First-principles data

At the HSEsol level, a sheet of WMoS4 (+2.25% biaxial strain in its plane) shows a valence band maximum below the vacuum level of 6.23 eV.
At the PBEsol level, Pr2NiTiO6 (space group No. 225) shows a total density of states (TDOS) at EF of 2.375 states/eV per atom and a maximum local spin moment of 2.037 μ_B.
According to rigid-ion Morse (force field), ordered Ba0.5Sr0.5Zr0.5Ti0.5O3 (space group No. 129) has a volume of 13.4 A^3/atom.
According to PBE, KNi2Se2 (space group No. 139) has a volume of 20.6 A^3/atom. Experimentally, it has a volume of 20.49 Å³/atom (300 K, diffraction).
According to GFN1-xTB (tight binding), Ga4NAs3 (space group No. 156) has a volume of 21.2 A^3/atom.
According to PBE+D3(BJ), ordered In0.5Ga0.5S (space group No. 160) has an elastic stiffness constant C13 of 12.28 GPa, an elastic stiffness constant C33 of 38.07 GPa and an elastic stiffness constant C44 of 10.38 GPa.
At the r2SCAN+D3(BJ) level, alpha-lithium metaaluminate (+0.75% biaxial strain parallel to (0001)) shows a calculated Eg^dir of 7.320 eV.
At the PBEsol level, Al3As2Sb (space group No. 156) ((0001) in-plane biaxial strain of +1%, no out-of-plane cell relaxation) shows a lowest optical phonon frequency at Γ (imaginary shown as negative) of 36.40 cm-1.